DFT results

## NaYbSe₂ [R3̄m]
r2SCAN+rVV10 results
maximum local magnetic moment: 0.67 Bohr magnetons
saturation magnetic polarisation J_s: 0.00 T
magnitude of the spin polarization at the Fermi level: 0.00 %
energy advantage of parallel spin alignment over the best alternative arrangement: -10 meV per magnetic atom
observed: saturation moment per atom = 0.375 μB (single crystal, in a saturating field, in the basal plane, 0.47 K, high-field magnetization)

## HfTiGe4 [Amm2]
r2SCAN results
E_f: -0.44 eV atom⁻¹

## orthorhombic magnesium tin nitride
r2SCAN+rVV10 results
E_f: -0.56 eV atom⁻¹

## Ba₂Sc₂O₅ [Pbam], neutral barium-site vacancy, Ba-rich
r2SCAN results
defect formation enthalpy ΔH_f: 8.55 eV

## BaGe₂P₂ [P4₂mc]
HSE06 results
calculated band gap E_g: 1.25 eV

## Y₂ZrN₃ [P3̄m1]
PBEsol results
weighted surface energy γ̄ (Wulff shape): 1.279 J m⁻²
percentage of total facet area from the dominant form in the equilibrium morphology: 100 %
flatness of the minimum-surface-energy crystal shape: 1
elongation ratio of the Wulff shape: 1.01
Wulff crystal sphericity: 0.81
E_form (5 nm NP): -1.744 eV atom⁻¹

## elpasolite Rb₂NaYF₆ [Fm3̄m]
an estimate of Ce³⁺'s light (r2SCAN+U ΔSCF and a learned potential's force constants) results
Ce(III) luminescence Stokes shift (est.): 0.20 eV
estimated FWHM of each of the two Ce³⁺ emission bands at 300 K: 180 meV

## BaMg₂F₆ [Pnma]
r2SCAN results
E_f: -3.94 eV atom⁻¹

## LaTa2O6 [C2/m], (110) surface
r2SCAN results
work function Φ: 3.13 eV

## Bi₃ScO₆ [R3̄], interstitial cobalt atom
the study of a defect (r2SCAN, against HSE06's band edges) results
defect formation energy (DFE) with E_F at the center of the band gap, under defect-favoring growth conditions: 1.47 eV
energy to form the interstitial from its elemental reservoir at a mid-gap Fermi level: 1.14 eV

## ZrTa₂Se₆ [P3̄1m]
r2SCAN+D4 results
magnetic moment: 0.00 μB per atom

## magnesium chromite [Fd3̄m]
r2SCAN results
magnetic moment: 0.00 μB per atom

## NaTaSiO₅ [C2/c]
r2SCAN results
E_f: -2.97 eV atom⁻¹

## YRhZn [Pnma]
r2SCAN results
average volume per atom: 18.7 Å^3/atom

## Nb2CBi2 [R-3m], (0001) surface
r2SCAN+D4 results
surface energy γ: 0.16 J m⁻²

## Ca₃Ga₃SbSi₂O₁₄ [P321]
r2SCAN results
magnetic moment: 0.00 μB per atom